NdMn2Si2 (#139), uniaxial strain ε = +2% along [001]
functional: PBEsol
unit-cell parameter a: 3.850 Å
c lattice constant: 10.66 Å
calculated density: 6.519 g/cc
average distance from each atom to its closest neighbor: 2.485 Å
d_min(Mn–first shell): 2.350 Å
first-shell Mn bond distance (max.): 2.350 Å
experimental value: unstrained NdMn2Si2 (I4/mmm): a = 3.998, c = 10.51 Å (diffraction)

ordered InP0.75As0.25 (#8), (010) biaxial strain, ε = -0.5%
functional: PBEsol
unit-cell parameter a: 13.84 Å
lattice parameter b: 4.211 Å
c lattice constant: 7.224 Å
calculated density: 5.024 g/cc
average distance from each atom to its closest neighbor: 2.547 Å
d_min(In–first shell): 2.530 Å

Sn2Ge2SSe3 (#166)
functional: PBEsol
unit-cell parameter a: 4.014 Å
c lattice constant: 39.70 Å
calculated density: 5.861 g/cc
average distance from each atom to its closest neighbor: 2.822 Å
d_min(Se–first shell): 2.795 Å
first-shell Se bond distance (max.): 2.946 Å

HfCo6Ge6 (P6/mmm)
functional: PBE
unit-cell parameter a: 5.058 Å
c lattice constant: 7.782 Å
calculated density: 9.322 g/cc
average distance from each atom to its closest neighbor: 2.456 Å
d_min(Co–first shell): 2.428 Å
first-shell Co bond distance (max.): 2.625 Å

MoSSe (#156)
functional: PBE+D3(BJ)
unit-cell parameter a: 3.211 Å
c lattice constant: 24.81 Å
calculated density: 6.206 g/cc
average distance from each atom to its closest neighbor: 2.454 Å
experimental value: MoSSe (P3m1): a = 3.25 Å (film, 1 layer, 13 K, STM height profile)

ordered Sc0.75In0.25N (#65)
functional: PBEsol
unit-cell parameter a: 6.347 Å
lattice parameter b: 9.066 Å
c lattice constant: 3.199 Å
calculated density: 5.515 g/cc
average distance from each atom to its closest neighbor: 2.229 Å
d_min(N–first shell): 2.202 Å

NbMo3N4 (P-6m2), -0.5% biaxial strain in the (0001) plane
functional: PBE
unit-cell parameter a: 2.865 Å
c lattice constant: 22.96 Å
calculated density: 8.888 g/cc
average distance from each atom to its closest neighbor: 2.185 Å
d_min(Mo–first shell): 2.180 Å
first-shell Mo bond distance (max.): 2.183 Å

ordered Cd0.5Zn0.5O (#156), (0001) biaxial strain, ε = -1.2%
functional: PBEsol
unit-cell parameter a: 3.333 Å
c lattice constant: 5.696 Å
calculated density: 6.358 g/cc
average distance from each atom to its closest neighbor: 2.010 Å
d_min(Zn–first shell): 1.932 Å
first-shell Zn bond distance (max.): 2.017 Å

ordered Ge0.8Si0.2 (#119)
functional: r²SCAN
unit-cell parameter a: 3.976 Å
c lattice constant: 28.10 Å
calculated density: 4.765 g/cc
average distance from each atom to its closest neighbor: 2.430 Å

RuCo11 (Pmm2)
functional: PBE
unit-cell parameter a: 2.521 Å
lattice parameter b: 12.16 Å
c lattice constant: 4.368 Å
calculated density: 9.294 g/cc
average distance from each atom to its closest neighbor: 2.475 Å
d_min(Co–first shell): 2.458 Å

orthorhombic barium titanate, (100) biaxial strain, ε = -2.4%
functional: PBE
unit-cell parameter a: 4.044 Å
lattice parameter b: 5.659 Å
c lattice constant: 5.710 Å
calculated density: 5.926 g/cc
average distance from each atom to its closest neighbor: 2.081 Å
d_min(Ti–first shell): 1.866 Å
experimental value: BaTiO3 (Amm2): a = 3.99, b = 5.669, c = 5.682 Å (diffraction, on the paper's own axes); unstrained BaTiO3 (P4mm): density 6.02 g/cm³ (300 K)

aktashite (Cu6Hg3As4S12)
functional: PBEsol
unit-cell parameter a: 13.63 Å
c lattice constant: 9.249 Å
calculated density: 5.581 g/cc
average distance from each atom to its closest neighbor: 2.299 Å
d_min(Hg–first shell): 2.522 Å
first-shell Hg bond distance (max.): 2.563 Å
experimental value: a = 13.75, c = 9.36 Å (diffraction), density 5.5 g/cm³ (aktashite, experimental density)

SRO (SrRuO3) (#12), (100) biaxial strain, ε = +2%
functional: PBE
unit-cell parameter a: 9.658 Å
lattice parameter b: 5.724 Å
c lattice constant: 8.065 Å
calculated density: 5.923 g/cc
average distance from each atom to its closest neighbor: 2.136 Å
d_min(Ru–first shell): 1.952 Å
experimental value: unstrained SrRuO3 (orthorhombic perovskite, Pnma): density 6518 kg/m³

D019 Fe3Sn, (0001) biaxial strain, ε = +1%
functional: PBE
unit-cell parameter a: 5.518 Å
c lattice constant: 4.280 Å
calculated density: 8.422 g/cc
average distance from each atom to its closest neighbor: 2.548 Å
d_min(Sn–first shell): 2.764 Å
first-shell Sn bond distance (max.): 2.769 Å
experimental value: unstrained Fe3Sn (P63/mmc): a = 5.462, c = 4.354 Å (powder X-ray diffraction)

ordered GaAs0.5Sb0.5 (#25), (100) biaxial strain, ε = -1.2%
functional: PBE
unit-cell parameter a: 4.265 Å
lattice parameter b: 12.60 Å
c lattice constant: 5.880 Å
calculated density: 5.298 g/cc
average distance from each atom to its closest neighbor: 2.534 Å
d_min(As–first shell): 2.480 Å

NaGe5 (#113), uniaxial strain ε = -2% along [110]
functional: r²SCAN
unit-cell parameter a: 5.568 Å
c lattice constant: 7.884 Å
calculated density: 5.248 g/cc
average distance from each atom to its closest neighbor: 2.528 Å
d_min(Na–first shell): 2.702 Å
first-shell Na bond distance (max.): 3.285 Å

Ge2SeTe (Cm)
functional: r²SCAN
unit-cell parameter a: 13.65 Å
lattice parameter b: 4.060 Å
c lattice constant: 11.98 Å
calculated density: 5.609 g/cc
average distance from each atom to its closest neighbor: 2.661 Å
interaxial angle β in the conventional cell: 109.7 °

ordered SnS0.5Se0.5 (#38), (001) biaxial strain, ε = -1%
functional: rev-vdW-DF2
unit-cell parameter a: 4.152 Å
lattice parameter b: 4.144 Å
c lattice constant: 11.65 Å
calculated density: 5.772 g/cc
average distance from each atom to its closest neighbor: 2.679 Å
d_min(Se–first shell): 2.747 Å

FePtNi2 (#10), (010) biaxial strain, ε = +2.25%
functional: PBEsol
unit-cell parameter a: 5.259 Å
lattice parameter b: 3.518 Å
c lattice constant: 8.259 Å
calculated density: 12.58 g/cc
average distance from each atom to its closest neighbor: 2.507 Å
d_min(Ni–first shell): 2.462 Å

Hf2ZrS3Se3, sheet, +1% uniaxial strain along a shortest lattice vector
functional: PBEsol
unit-cell parameter a: 3.700 Å
lattice parameter b: 18.97 Å
average distance from each atom to its closest neighbor: 2.567 Å
geometric thickness (center to center of the outermost atoms): 3.182 Å
d_min(Hf–first shell): 2.509 Å
first-shell Hf bond distance (max.): 2.666 Å

Co3Ag2B2 (#55)
functional: PBE
unit-cell parameter a: 6.356 Å
lattice parameter b: 8.879 Å
c lattice constant: 2.681 Å

Li2I3 (#167), pressure: 2 GPa
functional: PBEsol
unit-cell parameter a: 7.165 Å
c lattice constant: 17.86 Å
calculated density: 4.951 g/cc
average distance from each atom to its closest neighbor: 2.766 Å
d_min(Li–first shell): 2.766 Å
first-shell Li bond distance (max.): 3.154 Å

WPtS4 (P2/m)
functional: r2SCAN+rVV10
unit-cell parameter a: 5.444 Å
lattice parameter b: 3.411 Å
c lattice constant: 6.187 Å
calculated density: 7.333 g/cc
average distance from each atom to its closest neighbor: 2.400 Å
interaxial angle β in the conventional cell: 91.69 °

Pd6GeBi (#166), (0001) biaxial strain, ε = +3%
functional: r²SCAN
unit-cell parameter a: 4.644 Å
c lattice constant: 21.54 Å
calculated density: 11.39 g/cc
average distance from each atom to its closest neighbor: 2.596 Å
d_min(Bi–first shell): 2.843 Å
first-shell Bi bond distance (max.): 3.157 Å